WCo₃ (I4/mmm) by DFT-PBEsol -> atomic volume 11.2 A^3/atom [lab value: WCo3 (P63/mmc): volume = 11.69 Å³/atom (diffraction)]
Sr3GaO (Pm-3m) by DFT (r2SCAN) -> atomic volume 26.8 A^3/atom
Ta₄NbMo₂ (Cmmm) by hybrid DFT (HSE06) -> atomic volume 17.7 A^3/atom
Zr2NiCu (P21/m) by DFT-PBEsol -> atomic volume 16.6 A^3/atom
Zr₂CoGa₃ (P6₃/mmc) by DFT (r2SCAN) -> atomic volume 15.9 A^3/atom
NiCu3 (Pmmn) by DFT (r2SCAN) -> atomic volume 11.1 A^3/atom
Pt₄Ni₅ (I4/mmm) by DFT (r2SCAN) -> atomic volume 12.9 A^3/atom
Na2MoF6 (P-31m) by PET-OMat-S (machine-learned potential) -> atomic volume 14.2 A^3/atom
Co₂Pd₆Ni (Fmmm) by MACE-MPA-0 (machine-learned potential) -> atomic volume 14.1 A^3/atom
Ti₂Ni₃Cu (P3̄m1) by r2SCAN+rVV10 -> atomic volume 12.3 A^3/atom
LiLa2ReO6 (P21/c) by hybrid DFT (HSE06) -> atomic volume 12.5 A^3/atom
HfIrNi₂Ge₂ (P4mm) by hybrid DFT (HSE06) -> atomic volume 14.2 A^3/atom
Ti5C2N3 (Immm) by DFT (r2SCAN) -> atomic volume 9.7 A^3/atom
Ca5Pb3 (P63/mcm) by DFT (r2SCAN) -> atomic volume 33.2 A^3/atom
Sc₅Ru₄Rh (P4/mmm) by DFT-PBEsol -> atomic volume 15.9 A^3/atom
AsS₂ (P3̄m1) by rev-vdW-DF2 -> atomic volume 20.0 A^3/atom
ordered Ba₀.₅Sr₀.₅IrO₃ (P3m1) by rVV10 -> atomic volume 14.9 A^3/atom
LaH₂I (R3̄m) by HSE06+D3 -> atomic volume 20.8 A^3/atom
2H delafossite silver aluminium oxide by DFT-PBEsol -> atomic volume 11.0 A^3/atom [lab value: volume = 11.09 Å³/atom (diffraction)]
1T-platinum disulphide by rev-vdW-DF2 -> atomic volume 18.1 A^3/atom [lab value: volume = 18.26 Å³/atom (diffraction)]
Zr₃VO (Cmcm) by DFT-PBEsol -> atomic volume 16.6 A^3/atom
BaLaAs (Fmmm) by WC -> atomic volume 32.4 A^3/atom
LuScMn₄C₄ (F222) by DFT (r2SCAN) -> atomic volume 10.8 A^3/atom
Co₄Pt₄Ni (I4/mmm) by PET-OMat-S (machine-learned potential) -> atomic volume 13.2 A^3/atom
LiFeHf₂O₆ (R3) by hybrid DFT (HSE06) -> atomic volume 11.4 A^3/atom
ordered Ta₀.₂₅Nb₀.₇₅NO (C2) by SevenNet-l3i5 (machine-learned potential) -> atomic volume 13.6 A^3/atom
CaLa2YIn8 (R3m) by MACE-MPA-0 (machine-learned potential) -> atomic volume 27.1 A^3/atom
ordered Si₀.₅Ge₀.₃Sn₀.₂ (Cm) by DFT-PBEsol -> atomic volume 23.3 A^3/atom
MgZrCo₂ (Fm3̄m) by DFT-PBEsol -> atomic volume 14.1 A^3/atom
Ti₆NO₂ (P3̄1m) by DFT-PBEsol -> atomic volume 11.8 A^3/atom
LiNbO3-type zinc tin trioxide by WC -> atomic volume 11.5 A^3/atom
AgSnCl3 (R-3) by AM05 -> atomic volume 27.3 A^3/atom